Calculated properties

1. CuInI4 in C2/m, at 2 GPa: r2SCAN+D3(BJ) lattice constant a 13.27 Å, lattice constant b 4.069 Å, lattice constant c 6.979 Å, density 6.143 g/cm³, mean distance to the nearest neighbour 2.831 Å, shortest distance from Cu to its first shell of neighbours 2.825 Å
2. Ce₂FeGe₄ in #38, +1% strain applied along the [100] axis: DFT-PBEsol lattice constant a 4.160 Å, lattice constant b 4.167 Å, lattice constant c 15.79 Å, density 7.604 g/cm³, mean distance to the nearest neighbour 2.570 Å, shortest distance from Fe to its first shell of neighbours 2.300 Å
3. Ba₃SrTaNbO₉ in #156, (0001) biaxial strain, ε = +3%: hybrid DFT (HSE06) lattice constant a 6.116 Å, lattice constant c 7.390 Å, density 6.364 g/cm³, mean distance to the nearest neighbour 2.180 Å, shortest distance from Ba to its first shell of neighbours 2.875 Å, longest distance from Ba to its first shell of neighbours 3.063 Å
4. CoAgAl₂ in #225: DFT (r2SCAN) lattice constant a 6.011 Å, density 6.751 g/cm³, mean distance to the nearest neighbour 2.603 Å, shortest distance from Al to its first shell of neighbours 2.603 Å, longest distance from Al to its first shell of neighbours 2.603 Å
5. W₂AlC in #194: DFT (r2SCAN) lattice constant a 2.982 Å, lattice constant c 13.68 Å, density 12.83 g/cm³, mean distance to the nearest neighbour 2.286 Å, shortest distance from Al to its first shell of neighbours 2.775 Å, longest distance from Al to its first shell of neighbours 2.982 Å
6. Ti3NiS6 in R-3: DFT (r2SCAN) lattice constant a 5.884 Å, lattice constant c 16.93 Å, density 3.874 g/cm³, mean distance to the nearest neighbour 2.388 Å, shortest distance from S to its first shell of neighbours 2.376 Å, longest distance from S to its first shell of neighbours 2.455 Å [measured: a = 5.88, c = 16.98 Å (diffraction)]
7. Zr2FeSi2 in C2/m: DFT (r2SCAN) lattice constant a 9.867 Å, lattice constant b 3.902 Å, lattice constant c 9.465 Å, density 6.115 g/cm³, mean distance to the nearest neighbour 2.460 Å, β of the conventional cell 118.6 °
8. Ni6AlTe2 in I4mm: DFT (r2SCAN) lattice constant a 3.703 Å, lattice constant c 18.81 Å, density 8.169 g/cm³, mean distance to the nearest neighbour 2.485 Å, shortest distance from Ni to its first shell of neighbours 2.467 Å, longest distance from Ni to its first shell of neighbours 2.697 Å
9. S in #58: r2SCAN+D3(BJ) lattice constant a 4.629 Å, lattice constant b 9.108 Å, lattice constant c 14.53 Å, density 2.085 g/cm³, mean distance to the nearest neighbour 2.050 Å [measured: a = 4.725, b = 9.104, c = 14.532 Å (diffraction, on the paper's own axes), density 2.02 g/cm³ (cyclododecasulfur (S12), orthorhombic, single crystal, X-ray)]
10. LiRuO3 in R-3: DFT (r2SCAN) lattice constant a 5.164 Å, lattice constant c 13.67 Å, density 4.923 g/cm³, mean distance to the nearest neighbour 1.963 Å
11. β-SnSe in Cmcm, -3% biaxial strain in the (001) plane: r2SCAN+rVV10 lattice constant a 4.120 Å, lattice constant b 11.44 Å, lattice constant c 4.314 Å, density 6.459 g/cm³, mean distance to the nearest neighbour 2.689 Å, shortest distance from Se to its first shell of neighbours 2.689 Å [measured: unstrained SnSe (Pnma): density 6.18 g/cm³ (theoretical (fully dense) density)]
12. ZrWV₂C₄ in #12: DFT (r2SCAN) lattice constant a 10.08 Å, lattice constant b 3.062 Å, lattice constant c 5.415 Å, density 8.579 g/cm³, mean distance to the nearest neighbour 2.091 Å, β of the conventional cell 99.98 °
13. Mg2CdZn4O7 in R3m, -3% uniaxial strain along [0001]: DFT (r2SCAN) lattice constant a 3.291 Å, lattice constant c 54.98 Å, density 5.163 g/cm³, mean distance to the nearest neighbour 1.967 Å, shortest distance from O to its first shell of neighbours 1.936 Å, longest distance from O to its first shell of neighbours 2.196 Å
14. NiAs-type ScTe in #194: DFT (r2SCAN) lattice constant a 4.142 Å, lattice constant c 6.931 Å, density 5.565 g/cm³, mean distance to the nearest neighbour 2.953 Å, shortest distance from Te to its first shell of neighbours 2.953 Å, longest distance from Te to its first shell of neighbours 2.953 Å [measured: a = 4.12, c = 6.748 Å (NiAs type, 298 K), density 5.65 g/cm³ (hexagonal, 298 K)]
15. ordered Si₀.₅Ge₀.₅O₂ in #82: hybrid DFT (HSE06) lattice constant a 5.042 Å, lattice constant c 7.470 Å, density 2.881 g/cm³, mean distance to the nearest neighbour 1.636 Å, shortest distance from Ge to its first shell of neighbours 1.728 Å, longest distance from Ge to its first shell of neighbours 1.728 Å
16. GeSc₂Te₄ in #160: r2SCAN+rVV10 lattice constant a 4.089 Å, lattice constant c 42.66 Å, density 5.428 g/cm³, mean distance to the nearest neighbour 2.847 Å, shortest distance from Sc to another atom 2.830 Å